Simulation summary

Formula & Space group & Case & Functional & Remark & Result & measured \\
\hline
cubic Ta2TiW & F-43m, cubic & - & PET-OMAD-S (machine-learned potential) & - & bulk elastic modulus 178 GPa & - \\
monoclinic P6SiSn2Zn3 & C2, monoclinic & - & r²SCAN & - & conduction-band effective mass 0.19 mₑ & - \\
tetragonal HfN3NbTi & I4mm, tetragonal & - & PBEsol & without LO-TO splitting & highest phonon wavenumber at q = 0 (without LO–TO splitting) 629 1/cm & - \\
MgCd2PClI2 & Pm & - & r²SCAN & doubtful & hole effective mass (harmonic mean over directions) 0.464 mₑ & - \\
AlB7P8 & P3m1 & - & r²SCAN & - & average κL at 300 K 123.5 W m⁻¹ K⁻¹; lattice thermal conductivity perpendicular to the c axis at 300 K 126.9 W m⁻¹ K⁻¹; c-axis component of the lattice thermal conductivity tensor at 300 K 116.7 W m⁻¹ K⁻¹; directionally averaged lattice thermal conductivity at 300 K without isotope scattering 126.2 W m⁻¹ K⁻¹ & - \\
Cd2Mg2SSe3 & P3m1 & - & r²SCAN & without LO-TO splitting & highest phonon wavenumber at q = 0 (without LO–TO splitting) 356 1/cm & - \\
Co2AgAl & P3m1 & +2% uniaxial strain along [1-100], other dimensions held & rMS-RPBEl & - & computed band gap 0.00 eV & - \\
AuGeBi & P3m1 & - & RPA@r²SCAN & doubtful: it includes the strain energy of another functional's geometry & heat of formation 0.18 eV atom⁻¹ & - \\
TaNb2Ga & P4/mmm & - & WC & - & heat of formation -0.22 eV atom⁻¹ & - \\
ZnNi2In & P4/mmm & - & SevenNet-0 (machine-learned potential) & without LO-TO splitting & highest phonon wavenumber at q = 0 (without LO–TO splitting) 224 1/cm & - \\
CuPdAg4 & C2/m & - & MS-B86bl & doubtful: it includes the strain energy of another functional's geometry & heat of formation 0.02 eV atom⁻¹ & - \\
cubic GeV & P213, cubic & - & r²SCAN & - & unit cell dimension a 4.842 Å; density ρ 7.229 g cm⁻³; nearest-neighbor distance averaged over all atoms 2.447 Å; average bond length from Ge to its 13 closest atoms 2.780 Å & - \\
CdHgSe2 & Cm & -1.5% biaxial strain in the (001) plane & PBEsol & - & cell volume per atom 28.2 Å³ per atom & - \\
cubic GaIn3 & Pm-3m, cubic & - & PET-OMAD-S (machine-learned potential) & - & arithmetic mean of the Voigt and Reuss shear moduli 6.49 GPa; VRH Young's modulus 18.61 GPa; elastic constant C11 49.33 GPa; elastic constant C12 44.80 GPa; elastic constant C44 12.70 GPa; isotropic Poisson ratio (VRH) 0.433 & - \\
Mg2Si & Fm-3m & +1% biaxial strain in the (111) plane & PBEsol+D3(BJ) & - & cell volume per atom 21.0 Å³ per atom & unstrained Mg2Si (Fm-3m): volume 21.22 Å³/atom (diffraction) \\
monoclinic Cs2Te5 & C2/m, monoclinic & - & PBEsol & doubtful: the gap is so narrow that the bands may be inverted & hole effective mass (harmonic mean over directions) 0.347 mₑ & - \\
orthorhombic Ge3Pt4SiTi4 & Pmm2, orthorhombic & - & rev-vdW-DF2 & doubtful: it includes the strain energy of another functional's geometry & heat of formation -0.88 eV atom⁻¹ & - \\
PdCu4 & I4/m & - & MEAM (force field) & - & bulk elastic modulus 156 GPa & - \\
orthorhombic O4SbTa & Cmc21, orthorhombic & - & MVS & - & conduction-band effective mass 1.38 mₑ & - \\
hexagonal CuMo & P63/mmc, hexagonal & - & LDA & - & cell volume per atom 14.5 Å³ per atom & - \\
ilmenite-type LiNbO3 & R-3, rhombohedral & - & AM05 & - & ε∞ (isotropic average) 4.485; isotropically averaged refractive index n(λ → ∞) 2.118; signed birefringence (nε − nω) -0.442 & LiNbO3 (R3c): electronic permittivity 4.5 (single crystal, at 1060 nm, square of refractive index at 1.06 um), refractive index 2.25, size of the birefringence 0.0919 (single crystal, at 600 nm) \\
cubic AlCoLiV & F-43m, cubic & (001) biaxial strain, ε = +2.4% & B1WC & - & computed Eg (direct) 1.466 eV; strain energy per atom 11.58 meV/atom; average in-plane stress (σxx + σyy)/2 (tensile > 0) 6.854 GPa & - \\
tetragonal NiPt2Zr & P4/mmm, tetragonal & - & HSE06 & - & computed band gap 0.00 eV & - \\
triclinic Cr2MnSe4 & P-1, triclinic & - & WC & - & largest single-site spin moment (m_max) 3.748 Bohr magnetons & - \\